{"compound": "AlPSSe3", "space_group": "P1", "method": "DFT (PBEsol)", "speed of sound (shear waves, polycrystal) [km/s]": 1.967, "Debye characteristic temperature from elastic data [K]": 223.2}
{"compound": "SrCu2Ga3", "space_group": "P6/mmm", "method": "DFT (PBEsol)", "intrinsic resistivity at 300 K [uOhm cm]": 11.5}
{"compound": "CsLiGeF6", "space_group": "P312", "system": "-3% biaxial strain in the (0001) plane", "method": "HISS", "softest optical mode frequency at q = 0 (negative if unstable) [1/cm]": 50.88}
{"compound": "InGa2AlSb4", "space_group": "P-42m", "method": "MACE-MPA-0 (machine-learned potential)", "cell volume per atom [Å^3/atom]": 31.3}
{"compound": "BaZnNiGa", "space_group": "R3m", "method": "MACE-MPA-0 (machine-learned potential)", "cell volume per atom [Å^3/atom]": 23.9}
{"compound": "chalcopyrite CuGaS2", "space_group": "I-42d", "system": "-1.5% biaxial strain in the (001) plane", "method": "PET-MAD-S 1.6 (machine-learned potential)", "cell volume per atom [Å^3/atom]": 18.4, "expt.": "unstrained CuGaS2 (I-42d): volume 18.72 Å³/atom (diffraction)"}
{"compound": "Ti5W3", "space_group": "Cmmm", "method": "hybrid DFT (HSE06)", "density of states within about 0.2 eV of the Fermi energy [states/eV per atom]": 0.782}
{"compound": "W2Rh", "space_group": "Fd-3m", "method": "HISS", "theoretical energy band gap [eV]": 0.00}
{"compound": "Ag2ZnGeS3Te", "space_group": "Cm", "method": "DFT (r2SCAN)", "remark": "without LO-TO splitting", "highest Γ-point phonon frequency [1/cm]": 363}
{"compound": "Na2CdSnS4", "space_group": "I-4", "system": "+1.12% shear strain between [110] and [001]", "method": "DFT (r2SCAN)", "softest optical mode frequency at q = 0 (negative if unstable) [1/cm]": 73.09, "orientationally averaged electronic relative permittivity εr,∞": 4.150, "polarization-averaged long-wavelength refractive index": 2.037}
{"compound": "ZrPd2O6", "space_group": "P-31m", "system": "-1% uniaxial strain along [1-100]", "method": "ωB97X", "remark": "doubtful: the k-points may have missed a band edge, or a crossing of bands", "theoretical energy band gap [eV]": 7.71}
{"compound": "ordered Sn0.125Si0.875", "space_group": "I-42m", "system": "at 4 GPa", "method": "DFT (r2SCAN)", "unit-cell parameter a [Å]": 5.500, "unit cell dimension c [Å]": 10.98, "volumetric mass density [g cm⁻³]": 3.153, "average nearest-neighbor distance [Å]": 2.349, "d_min(Sn–first shell) [Å]": 2.528, "longest center-to-vertex distance in the Sn coordination polyhedron [Å]": 2.528}
{"compound": "In2WO6", "space_group": "P-31m", "method": "DFT (PBEsol)", "bulk elastic modulus [GPa]": 202}
{"compound": "NbPt2", "space_group": "Immm", "system": "+1.6% biaxial strain in the (001) plane", "method": "DFT (r2SCAN)", "density of states within about 0.2 eV of the Fermi energy [states/eV per atom]": 0.571, "⟨vF⟩ [10⁵ m/s]": 6.060, "E_strain [meV per atom]": 11.93, "mean in-plane stress σ∥ (positive = tensile) [GPa]": 7.247}
{"compound": "Ag2HgSnS2TeSe", "space_group": "P1", "method": "DFT (PBEsol)", "speed of sound (shear waves, polycrystal) [km/s]": 1.491, "Debye characteristic temperature from elastic data [K]": 167.5}
{"compound": "In5AlAs3Sb3", "space_group": "P3m1", "method": "PET-MAD-S 1.6 (machine-learned potential)", "elastic tensor component C44 [GPa]": 20.20, "Poisson's ratio (Voigt–Reuss–Hill average)": 0.301, "hardness (Vickers, empirical estimate) [GPa]": 3.436, "longitudinal sound velocity vl (polycrystalline) [km/s]": 3.858, "speed of sound (shear waves, polycrystal) [km/s]": 2.057, "Debye characteristic temperature from elastic data [K]": 218.6}
{"compound": "Sr5Al", "space_group": "R32", "system": "on the lattice of Sr5Mg", "method": "DFT (r2SCAN)", "average nearest-neighbor distance [Å]": 4.057, "mean distance between the aluminum site and the 12 closest atoms [Å]": 4.111}
{"compound": "AlSc2Ga2N5", "space_group": "R-3m", "method": "DFT (PBEsol)", "hole conductivity effective mass (directional harmonic mean) [m₀]": 0.622, "G_VRH [GPa]": 132.8, "VRH Young's modulus [GPa]": 333.1, "elastic tensor component C11 [GPa]": 448.9, "elastic tensor component C12 [GPa]": 132.6}
{"compound": "PtPd2", "space_group": "P-3m1", "system": "+2% biaxial strain in the (0001) plane", "method": "SevenNet-0 (machine-learned potential)", "cell volume per atom [Å^3/atom]": 15.9}
{"compound": "wurtzite AlP", "space_group": "P6_3mc", "system": "at 6 GPa", "method": "GFN1-xTB (tight binding)", "cell volume per atom [Å^3/atom]": 20.0}
{"compound": "NaLiSe", "space_group": "P4/nmm", "method": "DFT-LDA", "elastic tensor component C33 [GPa]": 61.86, "elastic tensor component C44 [GPa]": 21.98, "Poisson's ratio (Voigt–Reuss–Hill average)": 0.239, "longitudinal sound velocity vl (polycrystalline) [km/s]": 4.512, "speed of sound (shear waves, polycrystal) [km/s]": 2.641, "Debye characteristic temperature from elastic data [K]": 327.9}
{"compound": "Ti3Mo5", "space_group": "Im-3m", "method": "r2SCAN+SOC", "density of states within about 0.2 eV of the Fermi energy [states/eV per atom]": 1.289}
{"compound": "Ba2SeTe", "space_group": "P4/mmm", "method": "DFT-LDA", "theoretical Eg^dir [eV]": 1.635}
{"compound": "In3GaAlAs5", "space_group": "Cm", "method": "PET-OMat-S+D3(BJ) (machine-learned potential)", "G_VRH [GPa]": 28.88, "VRH Young's modulus [GPa]": 74.44, "Poisson's ratio (Voigt–Reuss–Hill average)": 0.289, "hardness (Vickers, empirical estimate) [GPa]": 4.361, "longitudinal sound velocity vl (polycrystalline) [km/s]": 4.331, "speed of sound (shear waves, polycrystal) [km/s]": 2.360}